* rhombohedral Co7Ge3Si3Ti4 (#160), under biaxial strain of -1% in the (0001) plane: DFT-LDA computed energy band gap 0.00 eV
* orthorhombic ordered GeHf0.5Ti0.5O3 (#38), at the lattice parameters of Sn2HfTiO6: GGA-PBEsol computed minimum direct band gap 2.443 eV
* orthorhombic Pt3Ru7 (#38), ε_[001] = -1.2%, uniaxial: GGA-PBEsol d_max from Pt to its first coordination shell 2.761 Å, mean ε_trans 0.327 %
* monoclinic ordered Ge0.5Si0.5O2 (#14), ε_[001] = +1%, uniaxial: GGA-PBE harmonic mean of the directional hole effective masses 1.344 m_e, strain energy E_s 0.741 meV/atom, uniaxial stress σ (positive in tension) 3.008 GPa
* alpha′-Ag3In (#221), ε_[001] = +3%, uniaxial: r2SCAN meta-GGA (remark: doubtful: the k-mesh, or the interpolation on it, may be too coarse; without LO-TO splitting) highest Γ-point phonon frequency 149 1/cm
* monoclinic ordered Nb0.25Ta0.75O2 (#12): GGA-PBEsol formation energy from the elements -2.68 eV per atom
* monoclinic BiSb6 (#12): GGA-PBEsol unit cell dimension a 13.05 Å, lattice parameter b 4.347 Å, lattice parameter c 9.250 Å, crystal density 7.635 g cm⁻³, ⟨d_NN⟩ 3.060 Å, conventional-cell β 128.9 deg
* monoclinic ordered Ta1.5Nb0.5O5 (#6), shear strain of +4.5% between the [100] and [001] directions: HSE06@PBE computed minimum direct band gap 4.654 eV
* orthorhombic BiS4Ta (#65): GGA-PBE crystal density 5.747 g cm⁻³, ⟨d_NN⟩ 2.497 Å, unit cell dimension a 8.864 Å, lattice parameter b 9.034 Å, lattice parameter c 3.740 Å, d_avg (S site to first-shell neighbours) 2.461 Å
* orthorhombic BaF4Ni (#36), ε_[100] = +1.5%, uniaxial: LAK maximum spin magnetic moment on a single atom 1.784 μB [experiment: unstrained BaF4Ni (Cmc21): ordered moment 1.96 μB (for Ni, 4.2 K, powder neutron diffraction)]
* tetragonal ordered HgS0.6Se0.4 (#119): AM05 computed energy band gap 0.00 eV
* tetragonal CoGa3 (#136), ε_[001] = -0.5%, uniaxial: GGA-PBE strain energy E_s 0.092 meV/atom, uniaxial stress σ (positive in tension) -0.524 GPa
* hexagonal Br2Pb (#186): rev-vdW-DF2 volume 35.6 Å³ per atom [experiment: Br2Pb (Pnma): volume 30.34 Å³/atom (diffraction)]
* monoclinic ordered Mg0.25Zn0.75O (#6), under biaxial strain of +1.5% in the (010) plane: r2SCAN meta-GGA d_max from Mg to its first coordination shell 1.983 Å, strain perpendicular to the (010) plane -1.271 %
* monoclinic PbSi5Sn2 (#6): GGA-PBE volume 26.3 Å³ per atom
* tetragonal CCrNTi (#123), ε_[100] = -3%, uniaxial: PW91 (remark: not the ground state) computed energy band gap 0.00 eV